DFT results

Compound	Space group	Case	Functional	Result	measured
ordered Ge0.125Si0.875	P-43m	-0.75% biaxial strain in the (001) plane	DFT-PBEsol	strain energy E_s 1.180 meV atom⁻¹; average in-plane stress (σ_xx + σ_yy)/2 (tensile > 0) -1.259 GPa	-
intermetallic NiAg9	P-6m2	-	DFT-r2SCAN	density 10.24 g/cm^3; mean NN distance 2.811 Å; cell parameter a 2.869 Å; unit-cell edge length c 23.42 Å; ⟨d_NN⟩ (Ag site, 12-fold coordination) 2.880 Å	-
SnGeSi	P3m1	-	PET-MAD-S 1.6 (machine-learned potential)	V/N 25.9 Å3/atom	-
Li5TaO5 (lithium tantalum oxide)	C2/m	-0.8% uniaxial strain along [100]	DFT-PBE	V/N 9.9 Å3/atom	-
ordered Ba0.5Sr0.5TiO3	Pm	-	DFT-PBEsol	cell parameter a 3.959 Å; b 3.926 Å; unit-cell edge length c 7.899 Å; density 5.637 g/cm^3; mean NN distance 2.061 Å; β angle of the conventional unit cell 90.15 °	-
W4Se5S3	Cm	-1.2% biaxial strain in the (100) plane	GFN1-xTB (tight binding)	V/N 17.7 Å3/atom	-
Ti2Ni2N3F3	R3	+1% biaxial strain in the (0001) plane	DFT-PBE	cell parameter a 5.225 Å; unit-cell edge length c 14.74 Å; density 4.463 g/cm^3; mean NN distance 1.980 Å; minimum distance from Ti to its nearest neighbors 1.929 Å; distance from titanium to the furthest atom in its first coordination sphere 2.097 Å	-
half-Heusler SnCuMg	-	-	DFT-PBE	V/N 20.3 Å3/atom	volume = 20.09 Å³/atom (diffraction)
Mn3Co3Sn2	Amm2	-3% biaxial strain in the (001) plane, other dimensions held	DFT (LDA)	calculated bandgap 0.00 eV	-
copper chromate	-	isolated sheet	DFT-PBEsol	ΔH_f -1.12 eV per atom	-
TiVO4	I-4m2	started as I-4m2	DFT-PBE	DOS within ~0.2 eV of E_F 0.549 states/eV per atom; spin polarization ratio near the Fermi energy 95.44 %; largest atomic spin magnetic moment 0.977 μ_B	-
intermetallic Li3Ag	Fm-3m	+1.6% biaxial strain in the (001) plane	DFT-r2SCAN	DOS within ~0.2 eV of E_F 0.341 states/eV per atom; average Fermi velocity 8.335 10⁵ m/s; strain energy E_s 0.357 meV atom⁻¹; average in-plane stress (σ_xx + σ_yy)/2 (tensile > 0) 0.219 GPa	-